{"formula": "copper tin sulfide (Cu2SnS3)", "sg": "No. 9", "case": "(0 1 0) face, thickness t = 17.1 Å", "xc": "GGA-PBEsol", "ionization energy [eV]": 4.97, "lab value": "Cu2SnS3 (Cc): ionisation energy = 5.18 eV (powder, photoemission yield spectroscopy)"}
{"formula": "ThPdSn intermetallic", "sg": "No. 216", "case": "(1 1 0) face, thickness t = 9.5 Å", "xc": "HSE", "ionization energy [eV]": 3.65}
{"formula": "ordered Si0.5Ge0.5O2(1 0 0) surface", "sg": "No. 113", "case": "thickness t = 6.5 Å", "xc": "HSE06@PBE", "ionization energy [eV]": 9.84}
{"formula": "InGaAl2Sb4", "sg": "Cm", "case": "(010) surface, 6.6 Å film", "xc": "LAK", "ionization energy [eV]": 4.86}
{"formula": "Rb2PdC2", "sg": "P-3m1", "case": "(11-20) surface, 5.3 Å film", "xc": "HSE06@PBE", "ionization energy [eV]": 2.25}
{"formula": "ordered Sn0.5Si0.5O2(1 0 0) surface", "sg": "No. 113", "case": "thickness t = 9.1 Å", "xc": "GGA-PBEsol", "ionization energy [eV]": 7.15}
{"formula": "lead iodide (PbI2)", "sg": "No. 136", "case": "(0 0 1) face, thickness t = 7.1 Å", "xc": "LDA", "ionization energy [eV]": 5.86}
{"formula": "lead zinc sulfide (PbZnS2)", "sg": "No. 8", "case": "(0 1 0) face, thickness t = 3.8 Å", "xc": "PBE0@PBE", "remark": "doubtful: the cells may differ in a second way, such as a distortion that only some of them made, so their differences needn't come from the stated change", "ionization energy [eV]": 6.58}
{"formula": "Hf3SeS5", "sg": "P31m", "case": "sheet, 1 layer", "xc": "HSE", "ionization energy [eV]": 6.73}
{"formula": "WS2", "case": "sheet", "xc": "r²SCAN", "ionization energy [eV]": 5.94}
{"formula": "ordered Sn0.25Ge0.75S", "case": "free-standing 2D crystal", "xc": "HSE", "remark": "doubtful", "ionization energy [eV]": 5.50}
{"formula": "thorite (ThSiO4)", "case": "(1 1 0) face, thickness t = 12.6 Å", "xc": "GGA-PBEsol", "ionization energy [eV]": 7.08}
{"formula": "indium gallium oxide (InGaO3)", "sg": "No. 161", "case": "(11-20) face, thickness t = 7.9 Å", "xc": "GGA-PBEsol", "ionization energy [eV]": 6.95}
{"formula": "ordered PbTe0.25S0.25Se0.5(1 0 0) surface", "sg": "No. 139", "case": "thickness t = 9.2 Å", "xc": "r2SCAN+rVV10", "ionization energy [eV]": 4.26}
{"formula": "Sb2 Te3", "sg": "No. 62", "case": "free-standing 2D crystal, 2L", "xc": "PBE+D3(BJ)", "ionization energy [eV]": 4.58}
{"formula": "gallium antimonide (GaSb)", "case": "(110)-cut slab, thickness: approx. 11 Å", "xc": "GGA-PBE", "ionization energy [eV]": 4.49}
{"formula": "Pd1 S1 Se1(0 1 0) surface", "sg": "No. 29", "case": "thickness t = 5.9 Å", "xc": "rev-vdW-DF2", "ionization energy [eV]": 5.39}
{"formula": "tetragonal SiS2", "sg": "I-42d", "case": "(110) surface, 9.5 Å film", "xc": "GGA-PBE", "ionization energy [eV]": 6.76}
{"formula": "cadmium mercury selenide (CdHg2Se3)", "sg": "No. 156", "case": "(11-20) face, thickness t = 6.5 Å", "xc": "GGA-PBEsol", "ionization energy [eV]": 5.38}
{"formula": "HfSn2SSe5", "case": "sheet", "xc": "GGA-PBEsol", "ionization energy [eV]": 5.82}
{"formula": "In5As2Sb3", "sg": "I-4m2", "case": "(100) surface, 6.9 Å film", "xc": "LDA", "ionization energy [eV]": 4.76}
{"formula": "hexagonal MoTe2", "case": "free-standing 2D crystal, 3L", "xc": "r2SCAN+rVV10", "ionization energy [eV]": 5.00, "lab value": "MoTe2 (P63/mmc): ionisation energy = 4.9 eV ((0001) face, photoemission)"}
{"formula": "wurtzite MgTe", "sg": "P63mc", "case": "(10-10) surface, 15.8 Å film", "xc": "HSE06@PBE", "ionization energy [eV]": 6.34}
{"formula": "PbSb2O6-type CaSb2O6", "sg": "P-31m", "case": "(11-20) surface, 5.3 Å film", "xc": "PBE+D4", "ionization energy [eV]": 7.20}